SevenNet-l3i5 (machine-learned potential) run on CaCdSe₂ in R3̄m, No. 166 finished: K0 = 58 GPa
PBEsol run on In₂Ga₃As₃Sb₂ in R3m, No. 160 finished: lowest optical-branch frequency at the BZ center (negative for an imaginary mode) = 27.90 cm⁻¹
HSE06 run on delafossite PdCoO₂, biaxially strained by -1.2% in the (0001) plane finished: calculated energy gap = 0.00 eV [lab value: unstrained PdCoO2 (delafossite, R-3m): band gap 0 eV (metallic, no gap)]
r²SCAN run on In₂AlAs₂Sb in Imm2, No. 44 finished: harmonic mean of the directional hole effective masses = 0.090 m₀
vdW-DF3-opt2 run on La₂Au in R3̄m, No. 166 finished: density of states N(E) averaged over approximately EF ± 0.2 eV = 1.468 states/eV per atom, ⟨vF⟩ = 2.907 10⁵ m/s
r²SCAN run on AlInO2 in I4mm, -2% uniaxial strain along [110] finished: static relative permittivity = 9.1
r²SCAN run on KCsMg₂As₂ in P4mm, No. 99 finished: harmonic mean of the directional hole effective masses = 0.654 m₀
MACE-MPA-0 (machine-learned potential) run on ZnTiTa in P4/nmm finished: Hill-averaged shear modulus GH = 34.84 GPa, Young's modulus E in the Hill approximation = 94.36 GPa, elastic stiffness c11 = 135.4 GPa, elastic stiffness c12 = 112.5 GPa, elastic stiffness c13 = 77.46 GPa, elastic stiffness c33 = 166.1 GPa
r²SCAN run on ordered Al₀.₂₅In₀.₇₅P in Cm, No. 8 finished: polycrystalline longitudinal sound velocity = 5.393 km s⁻¹, transverse elastic wave velocity in the polycrystal = 2.978 km s⁻¹, θD from the mean sound velocity = 341.1 K
HSE06 run on CdHfN2 in I41/amd finished: mean atomic volume = 12.7 Å³/atom
vdW-DF-C09 run on CdNbPd₂ in P4/mmm, No. 123 finished: mean atomic volume = 16.2 Å³/atom
SevenNet-l3i5 (machine-learned potential) run on La₂Sb in P4/nmm, No. 129 finished: E_f = -0.94 eV atom⁻¹ [lab value: La2Sb (I4/mmm): formation enthalpy -293.8 kJ/mol (300 K, direct-reaction isoperibol calorimetry)]
PET-OMAD-S (machine-learned potential) run on TaTi2AlB8 in P6/mmm finished: Hill-averaged shear modulus GH = 161.4 GPa, Young's modulus E in the Hill approximation = 395.1 GPa, elastic stiffness c11 = 600.1 GPa, elastic stiffness c12 = 64.97 GPa, elastic stiffness c13 = 106.8 GPa, elastic stiffness c33 = 412.0 GPa
PBEsol run on SrAg₂Al₂ in I4/mmm, No. 139 finished: density of states N(E) averaged over approximately EF ± 0.2 eV = 0.515 states/eV per atom, Hill-averaged shear modulus GH = 16.19 GPa, Young's modulus E in the Hill approximation = 44.75 GPa, elastic stiffness c11 = 104.3 GPa, elastic stiffness c12 = 20.98 GPa, elastic stiffness c13 = 60.77 GPa
PBEsol run on ordered Hf₀.₂₅Ti₀.₇₅N in Pm3̄m, No. 221 finished: electron-phonon coupling constant λ = 0.738, electronic mean free path at T = 300 K = 3.845 nm
HSEsol run on In₂Te in C2/m, No. 12 finished: density of states N(E) averaged over approximately EF ± 0.2 eV = 0.171 states/eV per atom